{"formula": "WSSe", "case": "sheet, +2% uniaxial strain along a shortest lattice vector", "xc": "GGA-PBEsol", "E_vac − E_VBM [eV]": 5.41}
{"formula": "cubic perovskite PbHfO₃", "case": "optimized from Pm-3m input geometry", "xc": "GGA-PBE", "mean atomic volume [Å³/atom]": 14.5, "measured": "PbHfO3 (Pbam): volume 14.10 Å³/atom (100 K, diffraction)"}
{"formula": "Mg₃Sb₂", "sg": "P3̄m1", "xc": "PBE+D3(BJ)", "mean atomic volume [Å³/atom]": 25.2, "measured": "volume 26.18 Å³/atom (diffraction)"}
{"formula": "W₄Se₇Te", "sg": "Pm", "case": "(001) plane strained biaxially by +1.6%", "xc": "PBE+D3(BJ)", "mean atomic volume [Å³/atom]": 21.0}